DFT results

Ba1 Bi3 (space group Pm-3m) | DFT-PBEsol | a-axis length: 5.058 angstrom | ρ_calc: 9.807 g/cm^3 | mean nearest-neighbor separation: 3.577 angstrom
Al1 B1 N2 (space group R3m), +1.5% (0001) biaxial strain | DFT-PBEsol | a-axis length: 2.886 angstrom | lattice constant c: 27.87 angstrom | ρ_calc: 3.260 g/cm^3 | mean nearest-neighbor separation: 1.662 angstrom | shortest N–neighbor distance in the first coordination shell: 1.517 angstrom | maximum distance from N to its first-shell neighbors: 1.884 angstrom
D022 tantalum trialuminide | DFT-PBEsol | a-axis length: 3.829 angstrom | lattice constant c: 8.501 angstrom | ρ_calc: 6.978 g/cm^3 | mean nearest-neighbor separation: 2.708 angstrom; vs measured: a = 5.433 Å (D0_22 type, larger face-centred cell), density 7.02 g/cm³ (298 K)
Zn2SeTe (space group P-4m2) | DFT-PBEsol | a-axis length: 4.147 angstrom | lattice constant c: 5.842 angstrom | ρ_calc: 5.576 g/cm^3 | mean nearest-neighbor separation: 2.507 angstrom | shortest Se–neighbor distance in the first coordination shell: 2.476 angstrom | maximum distance from Se to its first-shell neighbors: 2.476 angstrom
Sn1 Sr1 (space group Cmcm) | DFT-PBEsol | a-axis length: 5.002 angstrom | lattice parameter b: 12.01 angstrom | lattice constant c: 4.487 angstrom | ρ_calc: 5.087 g/cm^3 | mean nearest-neighbor separation: 3.179 angstrom; vs measured: a = 5.045, b = 12.04, c = 4.494 Å (on the paper's own axes), density 5.02 g/cm³ (CrB type, X-ray diffraction)
berndtite (tin(IV) sulfide) (space group P-3m1), -0.5% (0001) biaxial strain | PBE+D3(BJ) | a-axis length: 3.649 angstrom | lattice constant c: 5.821 angstrom | ρ_calc: 4.522 g/cm^3 | mean nearest-neighbor separation: 2.578 angstrom | shortest S–neighbor distance in the first coordination shell: 2.578 angstrom | maximum distance from S to its first-shell neighbors: 2.578 angstrom; vs measured: unstrained SnS2 (hexagonal, P-3m1): density 4.51 g/cm³; unstrained SnS2 (trigonal, P-3m1): a = 3.64, c = 5.87 Å
rock-salt NaBr (space group Fm-3m) | DFT-PBEsol | a-axis length: 5.931 angstrom | ρ_calc: 3.276 g/cm^3 | mean nearest-neighbor separation: 2.965 angstrom | average distance d_avg from Br to the 6 nearest atoms: 2.965 angstrom; vs measured: a = 5.973 Å (rock salt), density 3.205 g/cm³
Ti2CGe MAX phase (space group P63/mmc), [0001] axis strained uniaxially by +1.5% | DFT-PBEsol | a-axis length: 3.041 angstrom | lattice constant c: 13.08 angstrom | ρ_calc: 5.719 g/cm^3 | mean nearest-neighbor separation: 2.265 angstrom | shortest Ti–neighbor distance in the first coordination shell: 2.105 angstrom | maximum distance from Ti to its first-shell neighbors: 2.105 angstrom; vs measured: unstrained Ti2CGe (H-phase, P63/mmc): a = 3.079, c = 12.93 Å (X-ray diffraction); unstrained Ti2CGe (P63/mmc): density 5.68 g/cm³ (theoretical density from lattice parameters)
C2 Si1 W1 (space group P-4m2) | DFT-r2SCAN | a-axis length: 3.150 angstrom | lattice constant c: 4.755 angstrom | ρ_calc: 8.302 g/cm^3 | mean nearest-neighbor separation: 1.945 angstrom
potassium lanthanum sulfide (KLaS2) (space group R-3m), +3% (0001) biaxial strain | DFT-PBEsol | a-axis length: 4.369 angstrom | lattice constant c: 21.15 angstrom | ρ_calc: 3.450 g/cm^3 | mean nearest-neighbor separation: 2.998 angstrom | shortest K–neighbor distance in the first coordination shell: 3.267 angstrom | maximum distance from K to its first-shell neighbors: 3.267 angstrom; vs measured: unstrained KLaS2 (R-3m): a = 4.265 Å (X-ray diffraction)
gray antimony (Sb), [1-100] axis strained uniaxially by -1% | DFT-PBEsol | a-axis length: 4.291 angstrom | lattice constant c: 11.11 angstrom | ρ_calc: 6.804 g/cm^3 | mean nearest-neighbor separation: 2.913 angstrom | shortest Sb–neighbor distance in the first coordination shell: 2.913 angstrom | maximum distance from Sb to its first-shell neighbors: 3.300 angstrom; vs measured: unstrained Sb (antimony, A7 (arsenic type), R-3m): density 6.7 g/cm³; unstrained Sb (rhombohedral, R-3m): a = 4.307, c = 11.273 Å (hexagonal axes)
Co1 Si1 V1 (space group F-43m) | DFT-PBEsol | a-axis length: 5.375 angstrom | ρ_calc: 5.901 g/cm^3 | mean nearest-neighbor separation: 2.327 angstrom
B2 ScCu (space group Pm-3m) | DFT-r2SCAN | a-axis length: 3.242 angstrom | ρ_calc: 5.289 g/cm^3 | mean nearest-neighbor separation: 2.807 angstrom | average distance d_avg from Cu to the 8 nearest atoms: 2.807 angstrom; vs measured: a = 3.256 Å (diffraction)
delafossite ScCuO2 (space group R-3m) | DFT-PBEsol | a-axis length: 3.199 angstrom | lattice constant c: 16.96 angstrom | ρ_calc: 4.657 g/cm^3 | mean nearest-neighbor separation: 1.888 angstrom; vs measured: a = 3.22, c = 17.099 Å (delafossite)
strontium nitride hydride (Sr2NH) (space group R-3m) | DFT-PBEsol | a-axis length: 3.766 angstrom | lattice constant c: 18.73 angstrom | ρ_calc: 4.121 g/cm^3 | mean nearest-neighbor separation: 2.622 angstrom | shortest N–neighbor distance in the first coordination shell: 2.562 angstrom | maximum distance from N to its first-shell neighbors: 2.562 angstrom
B11 TiAu (space group P4/nmm) | DFT-r2SCAN | a-axis length: 3.325 angstrom | lattice constant c: 6.088 angstrom | ρ_calc: 12.08 g/cm^3 | mean nearest-neighbor separation: 2.720 angstrom; vs measured: a = 3.335, c = 6.028 Å
Be2 Mg1 N2 (space group P-3m1), [0001] axis strained uniaxially by +1% | DFT-PBEsol | a-axis length: 2.945 angstrom | lattice constant c: 5.131 angstrom | ρ_calc: 3.030 g/cm^3 | mean nearest-neighbor separation: 1.857 angstrom | shortest Be–neighbor distance in the first coordination shell: 1.767 angstrom | maximum distance from Be to its first-shell neighbors: 1.808 angstrom; vs measured: unstrained Be2 Mg1 N2 (P-3m1): a = 2.955, c = 5.088 Å (diffraction)
white tin (tin), external pressure of 4.5 GPa | DFT-PBEsol | a-axis length: 5.699 angstrom | lattice constant c: 3.092 angstrom | ρ_calc: 7.852 g/cm^3 | mean nearest-neighbor separation: 2.952 angstrom | shortest Sn–neighbor distance in the first coordination shell: 2.952 angstrom | maximum distance from Sn to its first-shell neighbors: 3.092 angstrom; vs measured: Sn (white tin (tetragonal), I41/amd) at ambient pressure: a = 5.82, c = 3.16 Å; Sn (white, I41/amd) at ambient pressure: density 7.265 g/cm³
Ga1 Ge1 Li1 (space group P63mc) | DFT-PBEsol | a-axis length: 4.171 angstrom | lattice constant c: 6.736 angstrom | ρ_calc: 4.886 g/cm^3 | mean nearest-neighbor separation: 2.591 angstrom; vs measured: a = 4.17, c = 6.78 Å (hexagonal, X-ray diffraction), density 4.84 g/cm³ (hexagonal, from lattice constants)
ordered Sn0.25Si0.75 (space group P-4m2), +1.5% (001) biaxial strain | DFT-r2SCAN | a-axis length: 4.093 angstrom | lattice constant c: 5.686 angstrom | ρ_calc: 3.538 g/cm^3 | mean nearest-neighbor separation: 2.455 angstrom | shortest Si–neighbor distance in the first coordination shell: 2.415 angstrom | maximum distance from Si to its first-shell neighbors: 2.574 angstrom
rock-salt NaCl (space group Fm-3m) | DFT-r2SCAN | a-axis length: 5.593 angstrom | ρ_calc: 2.219 g/cm^3 | mean nearest-neighbor separation: 2.797 angstrom; vs measured: a = 5.64 Å, density 2.16 g/cm³ (300 K)
Li1 S2 Sc1 (space group R-3m) | DFT-PBEsol | a-axis length: 3.650 angstrom | lattice constant c: 18.03 angstrom | ρ_calc: 2.779 g/cm^3 | mean nearest-neighbor separation: 2.574 angstrom | shortest Li–neighbor distance in the first coordination shell: 2.618 angstrom | maximum distance from Li to its first-shell neighbors: 2.618 angstrom; vs measured: a = 3.687 Å (powder diffraction)
barium metal (Ba) (space group Im-3m) | DFT-PBEsol | a-axis length: 4.882 angstrom | ρ_calc: 3.920 g/cm^3 | mean nearest-neighbor separation: 4.228 angstrom | shortest Ba–neighbor distance in the first coordination shell: 4.228 angstrom | maximum distance from Ba to its first-shell neighbors: 4.228 angstrom; vs measured: a = 5.01 Å (bcc, 298 K), density 3594 kg/m³ (bcc)
tetragonal germania | DFT-PBEsol | a-axis length: 4.431 angstrom | lattice constant c: 2.886 angstrom | ρ_calc: 6.134 g/cm^3 | mean nearest-neighbor separation: 1.885 angstrom | average distance d_avg from Ge to the 6 nearest atoms: 1.897 angstrom; vs measured: a = 4.396 Å (298 K, X-ray powder diffraction), density 6.239 g/cm³ (α, tetragonal, 293 K)
ZnGeN2 (space group R-3m), -1% biaxial strain in the (0001) plane | DFT-PBEsol | a-axis length: 2.925 angstrom | lattice constant c: 15.12 angstrom | ρ_calc: 7.382 g/cm^3 | mean nearest-neighbor separation: 2.065 angstrom | shortest Ge–neighbor distance in the first coordination shell: 2.020 angstrom | maximum distance from Ge to its first-shell neighbors: 2.020 angstrom
Ti2Cd (space group I4/mmm) | DFT-PBEsol | a-axis length: 2.822 angstrom | lattice constant c: 13.25 angstrom | ρ_calc: 6.550 g/cm^3 | mean nearest-neighbor separation: 2.799 angstrom; vs measured: a = 2.865 Å (C11b)
zinc-blende BP (space group F-43m), +2.4% uniaxial strain along [111] | DFT-PBEsol | a-axis length: 4.551 angstrom | ρ_calc: 2.946 g/cm^3 | mean nearest-neighbor separation: 1.963 angstrom | shortest B–neighbor distance in the first coordination shell: 1.963 angstrom | maximum distance from B to its first-shell neighbors: 1.994 angstrom | mean strain normal to the load axis: -0.208 %; vs measured: unstrained BP (sphalerite, F-43m): density 2.97 g/cm³ (theoretical (X-ray) density); unstrained BP (zinc blende, F-43m): a = 4.538 Å (single crystal, 100 K, single-crystal XRD)
rock-salt MgSe (space group Fm-3m), at 4.5 GPa | DFT-PBEsol | a-axis length: 5.340 angstrom | ρ_calc: 4.505 g/cm^3 | mean nearest-neighbor separation: 2.670 angstrom | shortest Mg–neighbor distance in the first coordination shell: 2.670 angstrom | maximum distance from Mg to its first-shell neighbors: 2.670 angstrom | volume strain εV: -5.907 %; vs measured: MgSe (rock salt, Fm-3m) at ambient pressure: density 4.21 g/cm³; MgSe (rock-salt, Fm-3m) at ambient pressure: a = 5.45 Å (298 K)
As1 Mg1 Na1 (space group P4/nmm) | DFT-PBEsol | a-axis length: 4.378 angstrom | lattice constant c: 7.131 angstrom | ρ_calc: 2.970 g/cm^3 | mean nearest-neighbor separation: 2.778 angstrom; vs measured: a = 4.422 Å
KTaO3 (space group Pm-3m) | DFT-r2SCAN | a-axis length: 3.996 angstrom | ρ_calc: 6.976 g/cm^3 | mean nearest-neighbor separation: 2.163 angstrom; vs measured: a = 3.989 Å (perovskite, cubic, 298 K), density 6.97 g/cm³ (perovskite)
ScInGaN3 (space group P3m1) | DFT-PBEsol | a-axis length: 3.163 angstrom | lattice constant c: 7.628 angstrom | ρ_calc: 6.820 g/cm^3 | mean nearest-neighbor separation: 2.204 angstrom
B1 lead(II) selenide, external pressure of 4 GPa | DFT-PBEsol | a-axis length: 5.969 angstrom | ρ_calc: 8.939 g/cm^3 | mean nearest-neighbor separation: 2.984 angstrom | shortest Se–neighbor distance in the first coordination shell: 2.984 angstrom | maximum distance from Se to its first-shell neighbors: 2.984 angstrom | volume strain εV: -6.483 %; vs measured: PbSe (clausthalite, cubic, Fm-3m) at ambient pressure: density 8.1 g/cm³ (single crystal); PbSe (cubic, Fm-3m) at ambient pressure: a = 6.14 Å